DFT results

AsKZn [P6_3/mmc, no. 194] was studied in r2SCAN+rVV10, where its V/N equals 25.7 Å³ per atom. Experimentally, it has a volume of 26.43 Å³/atom (diffraction).
Within r2SCAN meta-GGA, AgTiF6 [P21/c] is found to have a V/N of 13.4 Å³ per atom. In the lab, AgTiF6 (P-1) shows a volume of 14.10 Å³/atom (diffraction).
Within HSE06 hybrid DFT, CMgN2 [R-3m, no. 166] is found to have a total magnetic moment per atom of 0.00 Bohr magnetons per atom.
CsScO2 [P63mc] was studied in DFT (PBE), where its theoretical density equals 3.61 g/cc, its signed distance to the hull of all other phases (positive above) equals -50 meV/atom and its E_coh equals 5.46 eV atom⁻¹.
Within r2SCAN+U, BiMnO3 [R-3] is found to have a V/N of 12.4 Å³ per atom.
monoclinic Li2MnO3 was studied in r2SCAN+U, where its incompressibility equals 127 GPa.
Within DFT (PBE), Y2O2Se [P-3m1] is found to have an E_form of -3.11 eV atom⁻¹.
Br7Ir3Se [P3m1, no. 156] was studied in r2SCAN+rVV10, where its theoretical density equals 7.31 g/cc, its signed distance to the hull of all other phases (positive above) equals 27 meV/atom and its E_coh equals 3.62 eV atom⁻¹.